First-principles data

r2SCAN meta-GGA predicts that fluorite-type strontium chloride (Fm-3m, #225) has a modulus of rigidity (Hill average) of 15.19 GPa, a Hill Young's modulus EH of 40.20 GPa, a C11 of 74.13 GPa, a C12 of 19.84 GPa, a C44 of 10.09 GPa and a ν (Hill average) of 0.323. Experiment gives it a shear modulus of 14.41 GPa (fluorite, 298 K, Hill average of single-crystal constants, Brillouin scattering elastic constants), a C11 of 68 GPa (fluorite, single crystal, 300 K, ultrasonic), a C12 of 16.4 GPa, a C44 of 9.72 GPa and a Poisson's ratio of 0.292.

GGA-PBEsol gives rocksalt silver chloride (Fm-3m, #225) a modulus of rigidity (Hill average) of 7.78 GPa, a Hill Young's modulus EH of 22.33 GPa, a C11 of 78.17 GPa, a C12 of 46.75 GPa, a C44 of 4.66 GPa and a ν (Hill average) of 0.435. When it is measured, the shear modulus is 8.03 GPa (isotropic average of measured elastic constants), the Young's modulus is 20 GPa, the C11 is 60.1 GPa (single crystal, 293 K, ultrasonic), the C12 is 36.1 GPa (single crystal), the C44 is 6.16 GPa (rock-salt, single crystal, 300 K) and the Poisson's ratio is 0.41 (cerargyrite).

PET-OMAD-S (machine-learned potential) gives the V-Mo compound VMo3 (Fm-3m, #225) a modulus of rigidity (Hill average) of 82.58 GPa, a Hill Young's modulus EH of 222.3 GPa, a frequency of the highest optical mode at Γ in the computed cell of 258.3 cm^-1, an alloy formation energy referenced to the Im-3m phases of molybdenum and vanadium of -100.0 meV per atom, a ν (Hill average) of 0.346 and a polycrystalline P-wave velocity of 6.054 km s⁻¹.

GGA-PBEsol gives CdHgSeTe (P3m1, #156) a modulus of rigidity (Hill average) of 13.56 GPa, a Hill Young's modulus EH of 37.00 GPa, a C11 of 64.82 GPa, a C12 of 39.06 GPa, a C13 of 31.65 GPa and a C33 of 74.65 GPa.

PET-OMat-S+D3(BJ) (machine-learned potential) predicts that the strontium chromium niobium oxide Sr2CrNbO6 (C2/m, #12) (remark: not the ground state) has a modulus of rigidity (Hill average) of 74.47 GPa, a Hill Young's modulus EH of 194.0 GPa, a ν (Hill average) of 0.303, a polycrystalline P-wave velocity of 6.911 km s⁻¹, a polycrystalline transverse sound velocity of 3.676 km s⁻¹ and a θD from the mean sound velocity of 526.4 K.

MACE-MPA-0 (machine-learned potential) predicts that the Y-Ag-Sn compound Y2AgSn (Amm2, #38) has a modulus of rigidity (Hill average) of 22.51 GPa, a Hill Young's modulus EH of 59.27 GPa, a ν (Hill average) of 0.316, a polycrystalline P-wave velocity of 3.662 km s⁻¹, a polycrystalline transverse sound velocity of 1.897 km s⁻¹ and a θD from the mean sound velocity of 211.2 K.

SevenNet-l3i5+D3(BJ) (machine-learned potential) gives Cu2AlBSe4 (I-4, #82) a modulus of rigidity (Hill average) of 25.22 GPa, a Hill Young's modulus EH of 67.81 GPa, a C11 of 94.21 GPa, a C12 of 62.24 GPa, a C13 of 61.42 GPa and a C33 of 96.17 GPa.

GGA-PBEsol gives HgZnSTe (I2_12_12_1, #24) a modulus of rigidity (Hill average) of 20.09 GPa, a Hill Young's modulus EH of 53.74 GPa, a ν (Hill average) of 0.337, a polycrystalline P-wave velocity of 3.485 km s⁻¹ and a polycrystalline transverse sound velocity of 1.727 km s⁻¹.

PET-MAD-S 1.6 (machine-learned potential) predicts that the cesium indium bismuth hydride CsInBiH (P3m1, #156) has a modulus of rigidity (Hill average) of 12.44 GPa, a Hill Young's modulus EH of 31.19 GPa, a C11 of 49.51 GPa, a C12 of 14.33 GPa, a C13 of 11.33 GPa and a C33 of 26.42 GPa.

SevenNet-0 (machine-learned potential) predicts that BeZnGeSiAs4 (I-4, #82) has a modulus of rigidity (Hill average) of 20.94 GPa, a Hill Young's modulus EH of 56.60 GPa, a C11 of 83.35 GPa, a C12 of 54.69 GPa, a C13 of 52.11 GPa and a C33 of 86.69 GPa.

MACE-MPA-0 (machine-learned potential) predicts that Mg5TeSe4 (Immm, #71) has a modulus of rigidity (Hill average) of 37.17 GPa, a Hill Young's modulus EH of 91.91 GPa, a ν (Hill average) of 0.236, a polycrystalline P-wave velocity of 5.022 km s⁻¹, a polycrystalline transverse sound velocity of 2.950 km s⁻¹ and a θD from the mean sound velocity of 347.6 K.

Stillinger-Weber (force field) gives Cd3Hg3S4Te2 (P3m1, #156) a modulus of rigidity (Hill average) of 23.79 GPa, a Hill Young's modulus EH of 62.20 GPa, a C11 of 82.32 GPa, a C12 of 36.16 GPa, a C13 of 37.72 GPa and a C33 of 98.44 GPa.

PET-OMat-S (machine-learned potential) predicts that the lithium tantalum telluride Li3TaTe4 (P-43m, #215) has a modulus of rigidity (Hill average) of 2.59 GPa, a Hill Young's modulus EH of 6.97 GPa, a C11 of 19.42 GPa, a C12 of 1.58 GPa, a C44 of 0.74 GPa and a ν (Hill average) of 0.346.

PET-OMat-S (machine-learned potential) gives the Pd-Cu-Al compound Pd2CuAl3 (P-3m1, #164) a modulus of rigidity (Hill average) of 37.56 GPa, a Hill Young's modulus EH of 103.3 GPa, a C11 of 218.5 GPa, a C12 of 107.8 GPa, a C13 of 87.53 GPa and a C33 of 243.7 GPa.

PET-OMAD-S (machine-learned potential) predicts that the magnesium lanthanum arsenide Mg2LaAs2 (P-3m1, #164) has a modulus of rigidity (Hill average) of 32.38 GPa, a Hill Young's modulus EH of 81.89 GPa, a C11 of 99.92 GPa, a C12 of 28.29 GPa, a C13 of 44.23 GPa and a C33 of 88.15 GPa.

SevenNet-0 (machine-learned potential) predicts that ZrSi4C5 (P3m1, #156) has a modulus of rigidity (Hill average) of 73.39 GPa, a Hill Young's modulus EH of 196.2 GPa, a C11 of 344.5 GPa, a C12 of 135.3 GPa, a C13 of 113.1 GPa and a C33 of 394.6 GPa.

MACE-MPA-0 (machine-learned potential) gives the Cu-Pt-Al compound CuPt3Al8 (Pm-3m, #221) a modulus of rigidity (Hill average) of 41.39 GPa, a Hill Young's modulus EH of 110.7 GPa, a C11 of 154.1 GPa, a C12 of 93.40 GPa, a C44 of 50.95 GPa and a ν (Hill average) of 0.338.

PET-MAD-S 1.6 (machine-learned potential) gives RbPbSbBr6 (P312, #149) a modulus of rigidity (Hill average) of 3.31 GPa, a Hill Young's modulus EH of 8.99 GPa, a C11 of 20.26 GPa, a C12 of 14.85 GPa, a C13 of 8.19 GPa and a C33 of 9.07 GPa.

GGA-PBEsol predicts that the magnesium mercury oxide Mg3HgO4 (P-6m2, #187) has a modulus of rigidity (Hill average) of 16.58 GPa, a Hill Young's modulus EH of 47.47 GPa, a C11 of 149.2 GPa, a C12 of 144.9 GPa, a C13 of 81.31 GPa and a C33 of 146.4 GPa.

EAM (force field) predicts that CuAl5 (Pmmm) has a modulus of rigidity (Hill average) of 33.53 GPa, a Hill Young's modulus EH of 89.50 GPa, a ν (Hill average) of 0.335, a polycrystalline P-wave velocity of 6.251 km s⁻¹, a polycrystalline transverse sound velocity of 3.116 km s⁻¹ and a θD from the mean sound velocity of 413.9 K.

GGA-PBEsol predicts that Mg3BN3 (P4/mmm) (at 10 GPa) has a modulus of rigidity (Hill average) of 39.63 GPa, a Hill Young's modulus EH of 109.7 GPa, a C11 of 340.5 GPa, a C13 of 73.91 GPa, a C33 of 320.4 GPa and a C44 of 3.70 GPa.

GGA-PBEsol gives lithium barium orthosilicate (I-42m, #121) a modulus of rigidity (Hill average) of 36.58 GPa, a Hill Young's modulus EH of 96.62 GPa, a C11 of 143.8 GPa, a C12 of 76.32 GPa and a C13 of 59.90 GPa.

PET-OMAD-S+D3(BJ) (machine-learned potential) predicts that Ga4S4TeSe (Imm2, #44) has a modulus of rigidity (Hill average) of 21.54 GPa, a Hill Young's modulus EH of 52.46 GPa, a frequency of the highest optical mode at Γ in the computed cell of 394.9 cm^-1, a mixing enthalpy with respect to I41md Ga2S2Te and I41md Ga2S2Se of 1.309 meV per atom, a ν (Hill average) of 0.218 and a polycrystalline P-wave velocity of 3.695 km s⁻¹.

GGA-PBEsol gives Ba2Y2O5 (Ima2) a modulus of rigidity (Hill average) of 41.71 GPa, a Hill Young's modulus EH of 108.5 GPa, a frequency of the highest optical mode at Γ in the computed cell of 641.1 cm^-1, a ν (Hill average) of 0.300, a polycrystalline P-wave velocity of 5.185 km s⁻¹ and a polycrystalline transverse sound velocity of 2.771 km s⁻¹.